[PBEsol+DMFT] Ca5MnSe6 [C2/m]: largest long-lived d-shell local moment in the paramagnetic state = 4.854 Bohr magnetons, largest instantaneous d-shell moment m_inst = 4.869 Bohr magnetons
[DFT (LDA)] BiCrBr6 [No. 5]: net spin moment = 0.38 μ_B/atom
[EAM (force field)] TiCu2Al [No. 194], -1.5% isotropic strain within the (0001) plane: energy relative to the unstrained structure = 3.472 meV per atom, average in-plane normal stress (+ tensile, − compressive) = -2.468 GPa
[DD-r2SCANH] tetragonal zircon BVO [No. 141]: calculated smallest valence-to-conduction band gap at the same k-point = 4.238 eV
[DFT-r2SCAN] V7Ru [No. 139], under uniaxial strain of -3% in the [001] direction: cell volume per atom = 13.0 A^3/atom
[PBE0] LiGaS2 [Amm2] (remark: doubtful: it includes the strain energy of another functional's geometry): energy per atom referenced to the I-42d atomic arrangement = 142.6 meV per atom
[BEEF-vdW] β-cesium lead bromide, +2.4% biaxial (001) strain at constant perpendicular cell length: hole effective mass (harmonic mean over directions) = 0.253 m_e [lab value: unstrained CsPbBr3 (Pnma): hole mass 0.24 m_e (single crystal, angle-resolved photoelectron spectroscopy)]
[TM] Mn2FeIr2CoAl2 [No. 115]: mean density of states in a window of roughly ±0.2 eV centred on E_F = 0.656 states/eV per atom, degree of spin polarisation around E_F = 96.13 %, maximum atom-resolved spin moment = 2.832 Bohr magnetons
[DFT-r2SCAN] FeRh4ZnSn2 [P4/mmm] (remark: not the ground state): cell volume per atom = 15.0 A^3/atom
[DFT-HSE06] Sr2IrBiO6 [P-1] (remark: not the ground state; doubtful): calculated bandgap energy = 0.87 eV
[N12] Co3GaAl2 [P4/mmm]: mean density of states in a window of roughly ±0.4 eV centred on E_F = 0.546 states/eV per atom
[DFT-r2SCAN] Hf4NbC4 [No. 87], -2% isotropic strain within the (001) plane: cell parameter a = 7.111 Å, c = 4.682 Å, mass per unit volume = 11.99 g/cm³, mean distance to the closest neighbouring atom = 2.179 Å, shortest bond length from Hf to its first coordination sphere = 2.174 Å, longest Hf–X distance (X = first-shell neighbor) = 2.343 Å